[r2SCAN+D4] platinum(II) iodide (PtI2) (space group No. 12): volume = 34.8 Å³ per atom
[r2SCAN+rVV10] 1T-titanium disulfide (space group No. 164): volume = 19.3 Å³ per atom [experimental value: volume = 19.14 Å³/atom (diffraction)]
[r²SCAN] MgAuN (space group No. 216): volume = 14.2 Å³ per atom
[r²SCAN] NaLiSb2O6 (space group No. 146): volume = 11.0 Å³ per atom
[r2SCAN+rVV10] Hg3PoBr4 (space group P1): volume = 33.8 Å³ per atom
[r2SCAN+U] CdMn2O3 (space group No. 44): volume = 14.2 Å³ per atom
[r2SCAN+rVV10] Cs3Te2Cl2 (space group No. 139): volume = 38.3 Å³ per atom
[r²SCAN] Na2Pt (space group No. 191): volume = 18.6 Å³ per atom
[r2SCAN+rVV10] Cs2PbHgBr6 (space group No. 225): volume = 37.2 Å³ per atom
[rev-vdW-DF2] BeI2Cl4 (space group P-4): volume = 38.6 Å³ per atom
[vdW-DF-cx] K2InBr3 (space group Immm): volume = 35.6 Å³ per atom
[r2SCAN+rVV10] SbAsS3 (space group No. 5): volume = 25.2 Å³ per atom
[HSE06+D3] YSbBr6 (space group No. 149): volume = 32.6 Å³ per atom
[r²SCAN] NaLi4ReO6 (space group C2): volume = 9.3 Å³ per atom
[r²SCAN] Li2PtP (space group No. 160): volume = 14.7 Å³ per atom
[r²SCAN] SmPaP2 (space group No. 166): volume = 23.2 Å³ per atom